Calculated properties

[DFT-PBE] Mn6NiPt5 (space group Pmmm): magnetic moment per atom = 2.20 μB/atom
[GFN1-xTB (tight binding)] Hf2Ti5N7 (space group C2/m), C2/m order with 52% unlike pairs: compression modulus = 216 GPa
[DFT-PBEsol] CdTe, -1% uniaxial strain parallel to [111]: V/N = 34.1 A^3/atom [measured: unstrained CdTe (F-43m): volume = 34.01 Å³/atom (diffraction)]
[DFT-PBEsol] pseudobrookite MgO5Ti2, P = 5 GPa (remark: doubtful): electron effective mass m* = 1.71 m0
[DFT-r2SCAN] C2MoW (space group Pmm2), +1.6% uniaxial strain parallel to [010]: distance from W to its farthest first-shell neighbor = 2.207 angstrom, average lateral strain = -0.349 %
[PET-OMAD-S (machine-learned potential)] SSeTeZn3 (space group Imm2): compression modulus = 60 GPa
[DFT-r2SCAN] In3PAs2 (space group Imm2): calculated density = 5.279 g/cm3, mean nearest-neighbor separation = 2.588 angstrom
[PET-OMAD-S (machine-learned potential)] TaSiC2 (space group P3m1) (remark: without LO-TO splitting): highest-frequency Γ mode without LO–TO splitting = 800 1/cm
[DFT-PBEsol] AlIn3O6 (space group R32): electron effective mass m* = 0.20 m0
[DFT-PBEsol] μ-Co7Nb6 (space group R-3m), biaxially strained by +3% in the (0001) plane, cell otherwise fixed: density of electronic states g(E) within roughly 0.4 eV on either side of the Fermi level = 1.284 states/eV per atom, electron spin polarization in an energy window around E_F = -6.23 %, highest spin moment of any atom = 1.068 μB, average in-plane normal stress (+ tensile, − compressive) = 13.90 GPa
[DFT-PBEsol] BaCaO6Zr2 (space group Amm2): V/N = 14.3 A^3/atom
[MACE-MPA-0 (machine-learned potential)] Ag2AuSn (space group P-6m2): shear modulus (VRH average) = 12.65 GPa, modulus of elasticity (Hill average) = 35.65 GPa, C11 = 78.29 GPa, C12 = 59.24 GPa, C13 = 55.21 GPa, C33 = 98.76 GPa
[DFT (LDA)] NbP (space group I4_1md), biaxially strained by +0.75% in the (100) plane: calculated electronic band gap = 0.00 eV [measured: unstrained NbP (non-centrosymmetric tetragonal, I41md): band gap = 0 eV (metallic, no gap)]
[DFT-PBE] AsGa8P7 (space group R3), biaxially strained by -1% in the (0001) plane: calculated electronic band gap = 0.25 eV
[PBE+D3(BJ)] CdI2-type HfSe2: lattice parameter a = 3.713 angstrom, c = 6.081 angstrom, calculated density = 7.695 g/cm3, mean nearest-neighbor separation = 2.666 angstrom [measured: a = 3.75 Å (hexagonal), density = 7.46 g/cm³]
[DFT-PBEsol] WSi2C3 (space group P3m1): density of electronic states g(E) within roughly 0.2 eV on either side of the Fermi level = 0.265 states/eV per atom
[PW91] RhCuAl4 (space group P4/mmm) (remark: doubtful: it includes the strain energy of another functional's geometry): enthalpy of formation = -0.37 eV atom⁻¹
[DFT-PBEsol] trirutile CoO6Ta2, -0.75% uniaxial strain parallel to [100]: magnetic moment per atom = 0.33 μB/atom
[DFT-PBEsol] Br3CsMg (space group P6_3/mmc), at the lattice parameters of CsCdBr3: mean nearest-neighbor separation = 2.910 angstrom, average distance from the Mg site to its 6 nearest neighbors = 2.684 angstrom
[HSE06@PBE] CaSnF4 (space group P4/nmm), on the lattice of CaGeF4: calculated E_g (direct) = 4.321 eV
[DFT-PBEsol] 4H-Ge (space group P6_3/mmc), biaxially strained by +2.25% in the (10-10) plane: V/N = 23.8 A^3/atom [measured: unstrained Ge (Fd-3m): volume = 22.63 Å³/atom (diffraction)]
[GFN1-xTB (tight binding)] Bi3TeSe2 (space group P-3m1), +3% biaxial strain in the (0001) plane, other dimensions held: strain-induced change in total energy = 16.62 meV atom⁻¹, average in-plane normal stress (+ tensile, − compressive) = 2.711 GPa
[SevenNet-0 (machine-learned potential)] O8SiSn3 (space group C2/m): V/N = 11.3 A^3/atom
[PW91] CO8SiSn2 (space group P3m1) (remark: doubtful: it includes the strain energy of another functional's geometry): enthalpy of formation = -1.20 eV atom⁻¹